First-principles data

MgYPdAg in F-43m
functional: PET-OMAD-S (machine-learned potential)
volume: 19.4 Å³/atom

CuSeO3 in P-1, under an applied pressure of 6 GPa
functional: r²SCAN+D4
remark: not the ground state
net moment: 0.20 μB/atom
experiment: CuSeO3 (Pnma) at ambient pressure: saturation moment per atom = 0.14 μB (powder, magnetometry)

Mg2CuAlSe4 in I-42m, biaxially strained by -3% in the (100) plane
functional: SOGGA
lowest optical phonon at the zone centre (negative if imaginary): 51.94 cm⁻¹

LuBiO4 in P2/c
functional: r2SCAN
mean distance from the Lu site to its 8 nearest neighbours: 2.321 Å

YHgO6I in P312
functional: B1WC
theoretical smallest direct gap: 3.103 eV

LiYSe2 in I4_1/amd, using the LiYS2 cell parameters
functional: MACE-MPA-0+D3(BJ) (machine-learned potential)
remark: without LO-TO splitting
top optical phonon: 320 cm-1

TiTaNbIr in F-43m
functional: PBEsol
remark: without LO-TO splitting
top optical phonon: 261 cm-1

Ga2Al in P4/mmm
functional: AM05
mean Fermi velocity: 10.72 10⁵ m/s